Computed values

compound, symmetry, case, experiment, functional, remark, maximum zone-center phonon frequency (no LO-TO splitting) [cm-1]
BiIn2SbTe6, "Pm, #6", -, -, rVV10, without LO-TO splitting, 143
AsTe2, "C2/m, #12", sheared by +1.5% between the [001] and [010] axes, -, PBEsol, without LO-TO splitting, 192
TaW2Mo, "Immm, #71", pressure: 4 GPa, -, PET-OMAD-S (machine-learned potential), without LO-TO splitting, 256
AgY2AsTe2, "I-4m2, #119", -, -, PBEsol, without LO-TO splitting, 201
Hf4NiGa, I422, -, -, PBEsol, without LO-TO splitting, 249
ZrNi5, "Cmmm, #65", uniaxial strain ∥ [010]: +0.8%, -, HSE06, without LO-TO splitting, 254
LiCaRuGa3, "R3m, #160", "biaxial ε_∥ = +1.5%, (0001) plane", -, PET-OMAD-S (machine-learned potential), without LO-TO splitting, 356
Ga3AlP2Sb2, "R3m, #160", in the unit cell of Ga3AlAs2Sb2, -, r²SCAN, without LO-TO splitting, 404
ZnHgSe2, "Cm, #8", uniaxial strain ∥ [001]: +2%, -, Stillinger-Weber (force field), without LO-TO splitting, 311
W4SeTe7, "Cm, #8", uniaxial strain ∥ [001]: -0.8%, -, r2SCAN+rVV10, without LO-TO splitting, 265
LiCuAl2S4, "I-4, #82", -, -, optB88-vdW, without LO-TO splitting, 427
CsRbK2Cd4As4, C2/m, "+2.4% uniaxial strain along [001], other dimensions held", -, r²SCAN, without LO-TO splitting, 190
Fe3Ge, "Fm-3m, #225", -, -, HSE06, without LO-TO splitting, 300
AuIn, "Pm-3m, #221", -, -, PBEsol, without LO-TO splitting, 86
WB2, "R-3m, #166", -, -, PET-OMAD-S (machine-learned potential), without LO-TO splitting, 909
LaSc2In3N6, "P3m1, #156", -, -, PET-OMat-S (machine-learned potential), without LO-TO splitting, 574
Cs2SeF2Cl4, "I4/mmm, #139", uniaxial strain ∥ [110]: +0.75%, -, r²SCAN, without LO-TO splitting, 450
In3GaAlN5, R3m, -3% biaxial strain in the (10-10) plane, -, r²SCAN, without LO-TO splitting, 820
InAlBP3, P3m1, on the lattice of InAlBAs3, -, MACE-MPA-0 (machine-learned potential), without LO-TO splitting, 530
BaCu2O2, "I41/amd, #141", -, -, r²SCAN, without LO-TO splitting, 612
NaGaS2, "I-42d, #122", in the unit cell of AgGaS2, -, r²SCAN, without LO-TO splitting, 390
AuIn3As2Te2, "P-4m2, #115", pressure: 2 GPa, -, PBEsol, without LO-TO splitting, 219
CsRbCd2P2, "P4mm, #99", "biaxial ε_∥ = +0.8%, (001) plane", -, HSE06, without LO-TO splitting, 242
CdZn3Se2Te2, "R3m, #160", -, -, PBEsol, without LO-TO splitting, 222
WC-type ZrTe, -, -, -, r²SCAN, without LO-TO splitting, 203
NbRu7, "Fmm2, #42", -, -, GFN1-xTB (tight binding), without LO-TO splitting, 232
C40 CrSi2, P6222, at 15 GPa, "CrSi2 (P6422) at ambient pressure: highest zone-centre phonon = 456 cm⁻¹ (single crystal, 295 K, circularly polarised Raman)", r²SCAN, without LO-TO splitting, 537
BaLaZn2Ga2, P-3m1, -, -, HSE03, without LO-TO splitting, 178
La3As2P, P-3m1, -, -, HSE06, without LO-TO splitting, 254
Th3P4-type Hf3N4, -, uniaxial strain ∥ [110]: -3%, -, HISS, without LO-TO splitting, 747
BaPbF4, "P4/mmm, #123", -, -, SevenNet-l3i5 (machine-learned potential), without LO-TO splitting, 313
ZrSi2Ge3, "P3m1, #156", -, -, PBEsol, without LO-TO splitting, 381